DFT results

compound & space group & system & functional & remark & result & measured \\
\hline
HfPt$_8$ & I4/mmm & - & r2SCAN meta-GGA & - & lattice constant a 8.431 Å; cell length c 3.962 Å & a = 8.4, c = 3.955 Å (polycrystal, X-ray diffraction at room temperature) \\
AlBNP(11$\bar{2}$0) slab & P3m1 & 6.3 Å slab & GGA-PBEsol & - & specific surface energy 1.43 J/m2 & - \\
Na$_2$Ba$_2$UO$_2$S$_4$ & P$\bar{1}$ & Cd substitutional on Na ($\mathrm{Cd_{Na}}$), 25% Cd-doped & r2SCANh & - & total spin moment per cell 1 μ_B; highest spin magnetic moment among all atomic sites 1.103 μ_B & - \\
La2Pt4AlSi3 & C222 & - & r2SCAN meta-GGA & - & lattice constant a 6.072 Å; lattice parameter b 6.074 Å; cell length c 10.05 Å & - \\
Nb$_6$Mo$_5$Co & C2/m & neutral Co-on-Nb antisite ($\mathrm{Co_{Nb}}$) (next to 1 Co and 7 Mo), relative to the pure elements, supercell of 24 atoms & r2SCAN meta-GGA & - & defect formation energy 1.09 eV & - \\
YPt$_2$Al(11$\bar{2}$0) slab & R$\bar{3}$m & 4.3 Å slab & MS-PBEl & doubtful & average DOS within approximately ±0.2 eV of the Fermi level 0.310 states/eV per atom & - \\
Sr$_2$InSn & Fm$\bar{3}$m & - & vdW-DF-cx & - & average DOS within approximately ±0.2 eV of the Fermi level 0.695 states/eV per atom; mean magnitude of the group velocity on the Fermi surface 6.184 10⁵ m/s & - \\
MgIn$_3$Ga$_2$O$_8$ & Imm2 & - & r2SCAN meta-GGA & - & crystal density 6.111 g/cm^3; mean NN distance 2.055 Å; lattice constant a 6.124 Å; lattice parameter b 6.399 Å; cell length c 8.823 Å; average distance between Ga and its 4 nearest neighbours 2.030 Å & - \\